Simulation summary

Task: estimate the HSE06 hybrid DFT result for the (11-20) surface of KYS2 in R-3m (4.1 Å film).
Answer: calculated Eg (direct) 4.004 eV

Q: What does HSEsol give for trigonal Hg2SSe in P3m1?
A: The calculated VBM–CBM gap is 0.00 eV.

Q: What does DFT (PBEsol) give for a neutral missing O atom (next to 1 Hf and 2 Ti) in tetragonal HfTiO4 in I-4m2 (pure-element reservoirs, 30-atom supercell)?
A: The energy of formation is 5.39 eV.

Q: What does MEAM (force field) give for monoclinic CoCu in C2/m?
A: The softest optical mode frequency at q = 0 (negative if unstable) is 108.1 cm⁻¹.

Task: estimate the PET-OMAD-S (machine-learned potential) result for monoclinic Al5InGa2N8 in Cm.
Answer: ΔEf -1.06 eV atom⁻¹

Task: estimate the MACE-MPA-0 (machine-learned potential) result for BaZrGe2 in Pmn21.
Answer: bulk modulus B0 60 GPa

Task: estimate the HSE06@PBE result for the (10-10) surface of LuF3 in P-3m1 (6.7 Å film).
Answer: calculated Eg (direct) 9.708 eV

Q: What does r2SCAN meta-GGA give for monoclinic In5GaAs2N4 in Cm?
A: The calculated VBM–CBM gap is 0.00 eV.

Task: estimate the DFT (PBE) result for a neutral Ni-on-Na antisite defect (site 2 of 2) in monoclinic Na2NiTiO4 in P2/m (32-atom simulation cell) (remark: doubtful: the cell's symmetry or starting geometry may have kept it from a lower structure).
Answer: mean outward displacement of first-shell atoms from the defect site -0.040 Å and largest displacement of a host atom 0.045 Å

Q: What does r2SCAN meta-GGA give for a substitutional Sb impurity at the Ge site in a sheet of GeTe (Sb doping level: 25%)?
A: The work function φ is 3.69 eV.

Task: estimate the DFT (PBEsol) result for the (11-20) face of rhombohedral GaInPSb in R3m (8.5 Å slab).
Answer: VBM depth below vacuum 4.88 eV

Q: What does DFT (PBEsol) give for a two-dimensional (2D) nanosheet of Bi4Sb2Te2S7?
A: The electron affinity χ is 5.06 eV.

Task: estimate the DFT (PBEsol) result for the (100) face of tetragonal YSc2InN4 in I-4m2 (9.3 Å slab).
Answer: calculated Eg (direct) 0.993 eV

As measured, bulk GeO2 (rutile, P42/mnm) has a band gap of 4.6 eV (single crystal, spectroscopic ellipsometry).
Task: estimate the DFT (PBE) result for the (001) face of rutile GeO2 in P4_2/mnm (5.8 Å slab).
Answer: calculated VBM–CBM gap 2.41 eV

Q: What does AM05 give for Ag3In4 in Amm2?
A: The average DOS within approximately ±0.4 eV of the Fermi level is 0.339 states/eV per atom.

Experiment gives MoP (P-6m2) a volume of 14.35 Å³/atom (diffraction).
Q: What does PET-OMAD-S (machine-learned potential) give for MoP in P-6m2?
A: The mean atomic volume is 14.1 Å³ per atom.